SnNiCu2 in F-43m, at p = 10 GPa by DFT (PBE) → average volume per atom 13.1 Å^3/atom [expt.: SnNiCu2 (Fm-3m) at ambient pressure: volume 13.26 Å³/atom (diffraction)]